Q: What does r²SCAN+rVV10 give for cubic Rb3Sb?
A: The net magnetic moment is 0.00 μB/atom.

Task: estimate the DFT-r2SCAN result for the (210) surface plane of cubic Ta3Re3N (space group Fd-3m, #227).
Answer: surface energy 3.01 J/m2

Q: What does DFT-r2SCAN give for tetragonal Lu3Y4Pd4 (space group I4/mmm, #139)?
A: The bulk modulus is 73 GPa.

Q: What does DFT-r2SCAN give for CaCu5-type LaCu5 (space group P6/mmm, #191)?
A: The bulk modulus is 108 GPa.

Q: What does a fit to the RPA's screening (on r²SCAN's bands) give for orthorhombic Ga2S3 (space group C222_1, #20)?
A: The inverse range of the screening is 1.25 Å⁻¹.

Task: estimate the r²SCAN+rVV10 result for NbXeF7 (space group P-1).
Answer: theoretical band gap 3.75 eV

Q: What does DFT-r2SCAN give for orthorhombic YbPtInGa (space group Pnma, #62)?
A: The volume is 20.3 Å³/atom.

Q: What does DFT-r2SCAN give for monoclinic Rb3La2V3O12 (space group C2/c, #15)?
A: The volume is 16.6 Å³/atom.

Q: What does r²SCAN+rVV10 give for W2Te3Se (space group Pmn21)?
A: The theoretical band gap is 0.00 eV.

Q: What does r²SCAN+rVV10 give for orthorhombic La4CoNi3Al4 (space group Pmc2_1, #26)?
A: The formation energy is -0.44 eV/atom.

Task: estimate the DFT-HSE06 result for trigonal BaCu2SnS4 (space group P3_121, #152).
Answer: formation energy -0.96 eV/atom

Task: estimate the an optimally tuned hybrid with spin-orbit coupling result for tetragonal ordered Ga0.5Al0.5Sb (space group I-42d, #122).
Answer: theoretical band gap 1.34 eV

Q: What does r²SCAN+rVV10 (on a learned potential's structures, which DFT didn't relax again where its forces were small, with any size correction from that potential's own relaxations) give for triclinic KV3Te3 (space group P-1, #2) (ion: H, by: interstitial, charge: 0, directions: 1)?
A: The migration barrier for interstitial H in a neutral cell along the easiest path is 0.76 eV.

Task: estimate the HISS result for orthorhombic LiInSeS (space group Pna2_1, #33).
Answer: theoretical band gap by HISS 3.37 eV and theoretical excess of the least direct gap over the band gap by HISS 0.00 eV

Task: estimate the r²SCAN+rVV10 result for trigonal BaSr2Mg6N6 (space group P-31m, #162).
Answer: volume 14.7 Å³/atom

Q: What does DFT-r2SCAN give for trigonal La9C48O8 (space group P-3m1, #164)?
A: The net magnetic moment is 0.00 μB/atom.

Task: estimate the r²SCAN+rVV10 result for tetragonal Zn5Sb2Te4 (space group P4_2/mnm, #136).
Answer: density 5.48 g/cm³ and cohesive energy 2.53 eV/atom

Q: What does DFT-r2SCAN give for trigonal Na2SO3 (space group P-3, #147)?
A: The bulk modulus is 47 GPa.

Q: What does DFT-r2SCAN give for KNbO2 (space group P63/mmc)?
A: The mean surface energy of the equilibrium shape is 0.82 J/m², the share of the equilibrium shape on its main form of face is 48 %, the flatness of the equilibrium shape is 1.96, the elongation of the equilibrium shape is 1 and the formation energy of a 5 nm particle is -2.232 eV per atom.

Task: estimate the DD-RSH-CAM with spin-orbit coupling result for trigonal BaMg2N2 (space group P-3m1, #164).
Answer: theoretical band gap 2.29 eV

Q: What does r²SCAN+rVV10, against HSE06's band edges give for interstitial H in Cu2SiSe3 (space group Cc)?
A: The defect's donor level, below the conduction-band bottom is 1.20 eV, the defect's acceptor level, above the valence-band top is 0.37 eV and the defect's deepest level, from the nearer band edge is 0.37 eV.

Q: What does r²SCAN+rVV10 give for trigonal Cs3Sc8Zr4O8N8 (space group P3, #143)?
A: The theoretical band gap is 0.00 eV.

Task: estimate the DFT-r2SCAN result for the (116) surface plane of tetragonal TiSi2O6 (space group P4_32_12, #96).
Answer: surface energy 1.61 J/m2

Task: estimate the DFT-r2SCAN result for cubic ordered Cd0.5Zn0.5In2Se2S2 (space group F-43m, #216).
Answer: bulk modulus 68 GPa

Task: estimate the vdW-DF-cx result for tetragonal SrMgSi (space group P4/nmm, #129).
Answer: formation energy -0.45 eV/atom

Task: estimate the DFT-r2SCAN result for orthorhombic Sr2Ge.
Answer: volume 33.7 Å³/atom
Experimentally, Sr2Ge (Pnma) has a volume of 33.67 Å³/atom (diffraction).

Q: What does DFT-r2SCAN give for hexagonal LuScPd (space group P-62m, #189)?
A: The bulk modulus is 84 GPa.

Task: estimate the DFT-r2SCAN result for rhombohedral GaTaN2 (space group R3m, #160).
Answer: theoretical band gap 0.27 eV

Task: estimate the r²SCAN+D4 result for the (001) surface plane of monoclinic Sc3Ta2S10 (space group C2/m, #12).
Answer: ionization energy 6.39 eV

Q: What does DFT-r2SCAN give for hexagonal SrCu2Al3 (space group P6/mmm, #191)?
A: The density is 4.57 g/cm³, the energy above competing phases is 20 meV/atom, the cohesive energy is 3.71 eV/atom and the states at Fermi level is 0.26 per eV per atom.

Task: estimate the r²SCAN+rVV10 result for ScGaO3 (space group C2/m).
Answer: density 4.62 g/cm³ and cohesive energy 6.18 eV/atom

Q: What does DFT-HSE06 give for triclinic Ba7CuAl17Se32 (space group P1, #1)?
A: The theoretical band gap is 2.78 eV.